{"formula": "Fe7Pt", "sg": "I4/mmm, no. 139", "xc": "EAM (force field)", "bulk modulus [GPa]": 204}
{"formula": "Mg2GaVO6", "sg": "R3, no. 146", "case": "constrained to the Mg2InVO6 lattice", "xc": "GGA-PBEsol", "remark": "without LO-TO splitting", "highest phonon wavenumber at q = 0 (without LO–TO splitting) [1/cm]": 722}
{"formula": "BeZnSeTe", "sg": "R3m, no. 160", "xc": "GW (G0W0@r2SCAN)", "calculated bandgap energy [eV]": 2.89}
{"formula": "ZrGeSeTe3", "sg": "Cmc2_1, no. 36", "xc": "PET-OMat-S+D3(BJ) (machine-learned potential)", "ΔHf [eV atom⁻¹]": -0.61}
{"formula": "Ti2CoAl", "sg": "I4/mmm, no. 139", "xc": "r²SCAN", "ΔHf [eV atom⁻¹]": -0.41}
{"formula": "Zn2SnGeP4", "sg": "P1, no. 1", "xc": "HSE", "ρ [g/cm^3]": 4.330, "mean nearest-neighbour distance [Å]": 2.368, "a-axis lattice constant [Å]": 6.776, "b-axis lattice constant [Å]": 6.781, "cell length c [Å]": 12.45}
{"formula": "SrBiFeSnO6", "sg": "R3, no. 146", "case": "constrained to the SrBiFeTiO6 lattice", "xc": "optB88-vdW+U", "magnetic moment [μB per atom]": 0.50}
{"formula": "NbRu2Ag", "sg": "P4/mmm, no. 123", "xc": "GGA-PBEsol", "ΔHf [eV atom⁻¹]": 0.11}
{"formula": "Ca2CdO3", "sg": "C2/m, no. 12", "xc": "Hartree-Fock", "remark": "doubtful: it includes the strain energy of another functional's geometry", "ΔE vs. Immm order [meV/atom]": 3.095}
{"formula": "BaAuCu2", "sg": "R-3m, no. 166", "xc": "GGA-PBEsol", "average DOS within approximately ±0.2 eV of the Fermi level [states/eV per atom]": 0.527, "Fermi velocity averaged over the Fermi surface [10⁵ m/s]": 4.857, "modulus of rigidity (Hill average) [GPa]": 17.20, "Young's modulus (Voigt–Reuss–Hill average) [GPa]": 47.16, "single-crystal elastic constant C11 [GPa]": 127.5, "single-crystal elastic constant C12 [GPa]": 78.92}
{"formula": "Rb2CrCl2Br2", "sg": "I4/mmm, no. 139", "case": "ferromagnetic configuration", "xc": "PBEsol+U+SOC", "average DOS within approximately ±0.4 eV of the Fermi level [states/eV per atom]": 0.122, "largest atomic spin magnetic moment [Bohr magnetons]": 3.887, "largest magnitude of the atomic orbital moment μL [Bohr magnetons]": 0.008}
{"formula": "Ag2CaGe", "sg": "Fm-3m", "xc": "HSE", "remark": "without LO-TO splitting", "highest phonon wavenumber at q = 0 (without LO–TO splitting) [1/cm]": 205}
{"formula": "Ta3WB4", "sg": "P-1, no. 2", "xc": "DFT-LDA", "remark": "doubtful: it includes the strain energy of another functional's geometry", "ΔE vs. Cm order [meV/atom]": 2.313}
{"formula": "HfTi2Cr2N5", "sg": "R3m, no. 160", "case": "-3.6% equibiaxial strain in (10-10), other strain components zero", "xc": "SevenNet-0 (machine-learned potential)", "strain energy [meV/atom]": 34.03, "average in-plane normal stress (+ tensile, − compressive) [GPa]": -17.47}
{"formula": "Mg3Zn4Te7", "sg": "Cm, no. 8", "xc": "r2SCAN+SOC", "calculated lowest direct bandgap [eV]": 1.912}
{"formula": "LiNi2IO6", "sg": "R3", "xc": "PET-OMat-S (machine-learned potential)", "softest optical mode frequency at q = 0 (negative if unstable) [1/cm]": 161.2}
{"formula": "Ac2SiI2", "sg": "P-3m1, no. 164", "case": "biaxially strained by -1% in the (0001) plane", "xc": "rev-vdW-DF2", "a-axis lattice constant [Å]": 4.578, "cell length c [Å]": 11.10, "ρ [g/cm^3]": 6.066, "mean nearest-neighbour distance [Å]": 3.260, "shortest bond length from Ac to its first coordination sphere [Å]": 3.162, "longest center-to-vertex distance in the Ac coordination polyhedron [Å]": 3.406}
{"formula": "HfW4Si3C8", "sg": "P3m1, no. 156", "xc": "r²SCAN", "ΔHf [eV atom⁻¹]": 0.24}
{"formula": "SrHgIn3", "sg": "I4mm, no. 107", "xc": "HSEsol", "calculated bandgap energy [eV]": 0.00}
{"formula": "alpha-PbO2-type SnO2", "sg": "Pbcn", "case": "-1.5% biaxial strain in the (100) plane", "xc": "PET-OMAD-S+D3(BJ) (machine-learned potential)", "strain energy [meV/atom]": 3.587, "average in-plane normal stress (+ tensile, − compressive) [GPa]": -3.274}
{"formula": "Cd5SnSe4Te2", "sg": "Pmm2, no. 25", "xc": "r²SCAN", "atomic volume [Å³ per atom]": 25.9}
{"formula": "In4HgS3", "sg": "P2/c, no. 13", "xc": "r²SCAN", "atomic volume [Å³ per atom]": 23.8}
{"formula": "HfMoZr4N6", "sg": "Pm, no. 6", "case": "-1.2% axial strain in the [001] direction", "xc": "r²SCAN", "longest center-to-vertex distance in the Zr coordination polyhedron [Å]": 2.366, "strain averaged over the two transverse directions [%]": 0.352}
{"formula": "VPt4", "sg": "C2/m, no. 12", "xc": "GGA-PBEsol", "average DOS within approximately ±0.4 eV of the Fermi level [states/eV per atom]": 1.132, "frequency of the highest optical mode at Γ in the computed cell [1/cm]": 207.0}
{"formula": "CoNi", "sg": "Pmma", "case": "at 20 GPa", "xc": "LDA (VWN)", "calculated bandgap energy [eV]": 0.00}
{"formula": "Xe", "sg": "P63/mmc", "xc": "rVV10", "modulus of rigidity (Hill average) [GPa]": 3.13, "Young's modulus (Voigt–Reuss–Hill average) [GPa]": 8.03, "E − E_fcc [meV/atom]": -0.05, "isotropic Poisson ratio (VRH)": 0.280}
{"formula": "PdAg2CuIn2", "sg": "P3m1, no. 156", "xc": "r²SCAN", "average DOS within approximately ±0.2 eV of the Fermi level [states/eV per atom]": 0.250}
{"formula": "epsilon-FeSi", "sg": "P213", "case": "-3% biaxial strain in the (110) plane", "xc": "PET-MAD-S 1.6 (machine-learned potential)", "atomic volume [Å³ per atom]": 10.3}
{"formula": "BaPtO3", "sg": "P6322", "xc": "r²SCAN", "orientationally averaged effective hole mass (harmonic average) [m_e]": 2.030}
{"formula": "Ag3AuCd2O8", "sg": "P-1, no. 2", "case": "biaxially strained by -2.4% in the (010) plane", "xc": "PET-OMAD-S (machine-learned potential)", "atomic volume [Å³ per atom]": 12.1}
{"formula": "BeHgZn2Se4", "sg": "R3m", "case": "+2% uniaxial strain along [0001]", "xc": "r²SCAN", "orientationally averaged effective hole mass (harmonic average) [m_e]": 0.300, "strain energy [meV/atom]": 3.043, "stress along the uniaxial loading direction (positive for tension) [GPa]": 2.148}
{"formula": "IrGe", "sg": "Pnma, no. 62", "xc": "vdW-DF-cx", "remark": "doubtful: it includes the strain energy of another functional's geometry", "ΔHf [eV atom⁻¹]": -0.22, "measured": "formation enthalpy -0.343 eV per atom (by direct synthesis calorimetry)"}